DFT results

According to time-dependent r2SCAN, RhIr<sub>2</sub> (space group Pnma) has a main EELS peak energy (TDDFT) of 34.0 eV.

At the r2SCAN level, the (10-1) monoclinic Bi1 K1 P2 S6 surface (space group No. 4) shows an IP of 6.08 eV.

At the strained cells' stresses (r2SCAN) level, Hf<sub>3</sub>Ni<sub>3</sub>Sb<sub>4</sub> (space group I-43d) (temperature: 300, bands: hse06, carriers: electrons, doping: 19) shows a P-wave modulus M as provided to AMSET of 230 GPa.

At the r2SCAN level, Mg<sub>17</sub>Ga<sub>12</sub> (space group I-43m) shows a net spin moment of 0.00 μ_B/atom.

At the r2SCAN+rVV10 level, Mg<sub>2</sub>Ni<sub>3</sub>Ge (space group P6<sub>3</sub>/mmc) shows a formation enthalpy of -0.35 eV/atom.

At the r2SCAN+U level, TiV<sub>2</sub>O<sub>7</sub> (space group Pbca) shows a formation enthalpy of -2.61 eV/atom.

At the r2SCAN level, Fe<sub>3</sub>Ni(310) (space group Pm-3n) shows a surface energy per unit area of 2.44 J/m².

At the r2SCAN+rVV10 level, InTeSe(100) (space group P2<sub>1</sub>/c) shows a surface energy per unit area of 0.17 J/m².

At the r2SCAN+rVV10 level, γ-sulphur(010) shows a surface energy per unit area of 0.13 J/m².

According to HSE06, 3C-carborundum (space group F-43m) (temperature: 300) has a c-axis lattice thermal conductivity at 300 K from the Boltzmann transport equation with HSE06 of 517.82 W/m·K and a HSE06 isotope effect P = κ<sub>pure</sub>/κ<sub>nat</sub> − 1 on the lattice thermal conductivity at 300 K of 18.8 %. Experimentally, SiC (F-43m) has a thermal conductivity of 490 W/(m K) (β (3C), single crystal, 300 K).

At the r2SCAN level, indium monobismuthide (space group Fm-3m) shows a volume per atom of 30.7 Å3/atom. Experiment gives InBi (P4/nmm) a volume of 29.88 Å³/atom (diffraction).

At the r2SCAN level, Zn4Ga3B3O13 (space group P-43n) shows a bulk elastic modulus of 152 GPa.

At the r2SCAN with independent particles and HSE06's gap level, Sc2SnO4 (space group Pnma) shows an Abbe number of 12.3.

According to LDA, the (103) surface of Au2Be (space group I4/mmm) has a surface energy per unit area of 1.35 J/m².

According to r2SCAN, Ti4Ir3 (space group I4/mmm) (remark: the magnetic order is undecided) has a max. atomic moment of 0.17 μB, a spontaneous magnetization of 0.07 T, an absolute value of the spin polarization at E<sub>F</sub> of 16 % and an energy by which FM order is favored over the best competing order of 1 meV per magnetic atom.

At the r2SCAN level, Zr<sub>2</sub>BS (space group P6<sub>3</sub>/mmc) (spin-orbit: if heavy) shows a ρ<sub>ph</sub>(300 K) along the best-conducting direction (r2SCAN, SOC-corrected where applicable) of 19.60 μΩ·cm, a ratio of worst-direction to best-direction resistivity in r2SCAN, after any SOC correction of 8.00, a phonon contribution to the resistivity at 77 K from Ziman's formula with the r2SCAN functional and any spin-orbit coupling (SOC) correction of 2.78 μΩ·cm, a relative increase in electron-phonon resistivity with temperature at 300 K in r²SCAN (spin-orbit correction included, if any) of 0.423 % per K, a Drude momentum relaxation time of electrons at 300 K in r2SCAN, with any spin-orbit coupling correction included of 10.7 fs and an unscreened free-carrier plasma energy (r2SCAN meta-GGA, any SOC correction included) of 4.07 eV.

According to HSE06, BaLaGaO4 (space group P212121) (temperature: 300) has a c-axis lattice thermal conductivity at 300 K from the Boltzmann transport equation with HSE06 of 1.77 W/m·K.

According to r2SCAN, ReAl<sub>2</sub>Si (space group P4<sub>2</sub>/mnm) has a density of 6.30 g/cm^3, a ΔE vs. competing phases of 168 meV per atom and a cohesion energy of 5.08 eV/atom.

According to r2SCAN, ZnIn<sub>2</sub>SnP<sub>4</sub> (space group P-42m) has a volume per atom of 24.1 Å3/atom.

At the HSE06+D3 level, SrBi<sub>2</sub>O<sub>4</sub> (space group C2/m) shows a net spin moment of 0.00 μ_B/atom.

According to r2SCAN+rVV10, HfSeS (space group P2<sub>1</sub>/m) has a density of 6.69 g/cm^3, a ΔE vs. competing phases of 2 meV per atom and a cohesion energy of 5.83 eV/atom.

At the r2SCAN level, the (100) surface of Ir2As (space group Fm-3m) shows a surface energy per unit area of 1.39 J/m².

At the r2SCAN+DMFT at 600 K with a fixed double counting level, Fe<sub>3</sub>Co<sub>2</sub>NiSi<sub>2</sub> (space group P-4m2) shows a sensitivity of the electrical resistivity to a factor-of-ten decrease in the assumed scattering rate of 4 %, a thermoelectric power factor S²σ of the paramagnetic phase at 600 K from DMFT of 7.6 μW/(cm K²) and a κ<sub>el</sub> (DMFT, PM phase, T = 600 K) of 9.6 W/m·K.

According to r2SCAN+DMFT at 600 K with a fixed double counting, ScFe (space group Pm-3m) (double counting: fixed, bands: r2scan, kelvin: 600) has a sensitivity of the electrical resistivity to a factor-of-ten decrease in the assumed scattering rate of 71 %.

According to PBEsol, Sc<sub>2</sub>NbMo<sub>2</sub>C<sub>4</sub>H (space group R3m) has a formation enthalpy of -0.50 eV/atom.

At the r2SCAN level, SrLaFeMoO<sub>6</sub> (space group P2<sub>1</sub>) (wavelength: 633, thickness: 10) shows a planar-surface α<sub>s</sub> of 75 %, a T<sub>vis</sub> (daylight, 10 nm thick film) of 93 %, a hyperbolic bandwidth of 0.00 eV, a difference in reflectivity between polarization directions at a wavelength of 633 nm of 3 points, a ⟨σ<sub>abs</sub>⟩/V over the 400–700 nm band for a small sphere in H₂O of 2.5 μm² per μm³ and a ⟨σ<sub>abs</sub>⟩/V over the 700–1350 nm band for a small sphere in H₂O of 17.5 μm² per μm³.

At the r2SCAN level, TiMo2 (space group I4/mmm) shows a net spin moment of 0.00 μ_B/atom.

At the HSE06 with spin-orbit coupling where it matters, over all directions level, Ag<sub>2</sub>S<sub>3</sub> (space group Fdd2) shows an effective mass of electrons of 0.66 m_0.

At the HSE06 level, Ga<sub>2</sub>IrNb<sub>3</sub>O<sub>12</sub> (space group P2<sub>1</sub>/c) shows a computed energy band gap of 1.66 eV.

At the PBEsol level, VCoB (space group P-62m) shows a density of 7.23 g/cm^3, a ΔE vs. competing phases of 22 meV per atom and a Fermi-level density of states of 0.85 per eV per atom.

At the r2SCAN level, ordered LiMg<sub>0.5</sub>Hg<sub>0.375</sub>Zn<sub>0.125</sub>P (space group P-4) shows an elastic shear modulus of 43 GPa and a Young's modulus (Y) of 103 GPa.

At the r2SCAN level, digallium pentatelluride (space group I4/m) (temperature: 600, carriers: holes, doping: 19) shows a relative contribution of polar optical phonons to hole scattering in the pure crystal at 600 K of 87 %, a polar optical phonon scattering rate of holes in the pure crystal at 600 K of 132.8 per ps, a σ (p = 10¹⁹ cm⁻³, 600 K, AMSET) of 30 S/cm, a hole deformation potential of 1.8 eV and an electronic relative permittivity ε<sub>el</sub> provided to AMSET of 13.1.